Task: estimate the SevenNet-0 (machine-learned potential) result for the neutral Li interstitial (Li$_{i}$) in BiCa$_{4}$Te$_{2}$I (I4/mmm, no. 139) (pure-element reservoirs, 32-atom supercell).
Answer: defect formation energy -0.01 eV

Q: What does DFT (r2SCAN) give for In5Al3Sb8 (Cm)?
A: The lattice constant a is 7.854 Å, the lattice constant b is 4.534 Å and the lattice constant c is 29.75 Å.

Q: What does hybrid DFT (HSE06) give for a (11$\bar{2}$0)-oriented Cu$_{2}$YLaSi$_{2}$ surface (P$\bar{3}$m1, no. 164) (t$_{film}$ = 8.3 Å) (remark: doubtful: the cells may differ in a second way, such as a distortion that only some of them made, so their differences needn't come from the stated change)?
A: The density of states within about 0.2 eV of the Fermi level is 0.221 states/eV per atom.

Task: estimate the SCAN result for a neutral Ir vacancy (13-fold site) in TaIr3Al2 (P4/mmm) (24-atom cell, from the pure elements) (remark: doubtful: it includes the strain energy of another functional's geometry).
Answer: defect formation energy 3.18 eV

Task: estimate the DFT (PBEsol) result for the (11-20) surface of Cs2NaFeH6 (P-3m1) (12.3 Å film).
Answer: surface energy 0.21 J/m²

Q: What does CAM-B3LYP give for a substitutional Cd impurity at the Ag site (CdAg) in AgSr$_{2}$O$_{2}$Br (R$\bar{3}$m, no. 166) (substituted fraction x = 1/4)?
A: The theoretical widest gap near the Fermi level is 3.179 eV, the theoretical gap between filled and empty levels is 2.976 eV, the net spin moment of the cell is 1 μB and the largest spin moment on one atom is 0.164 μB.

Q: What does r2SCAN-L give for ordered WS$_{1.5}$Te$_{0.5}$ (Cm, no. 8)?
A: The mean electron mass is 0.54 electron masses.

Q: What does AM05 give for a substitutional Ge impurity at the In site (GeIn) (site 4 of 4) in BiSnAu$_{3}$In$_{4}$ (P3m1, no. 156) (substituted fraction x = 1/16) (remark: doubtful: it includes the strain energy of another functional's geometry)?
A: The substitution energy is 0.43 eV.

Q: What does AM05 give for a (110)-oriented RuCs$_{2}$Cl$_{6}$ surface (Fm$\bar{3}$m, no. 225) (t$_{film}$ = 14.3 Å) (remark: doubtful: it includes the strain energy of another functional's geometry)?
A: The surface energy is 0.13 J/m².

Q: What does PET-MAD-S 1.6 (machine-learned potential) give for Sc4SnGeN (Cmcm)?
A: The transverse speed of sound in a polycrystal is 3.460 km/s and the elastic Debye temperature is 425.8 K.

Task: estimate the hybrid DFT (HSE06) result for VUC$_{2}$ (Pnma, no. 62) (remark: doubtful: the average over energy may be far from the value at the Fermi level itself, and can even change the other way).
Answer: density of states within about 0.4 eV of the Fermi level 0.535 states/eV per atom

Task: estimate the DFT (r2SCAN) result for SnMgSr (Pnma, no. 62).
Answer: volume 29.5 Å³ per atom
As measured, it has a volume of 29.35 Å³/atom (diffraction).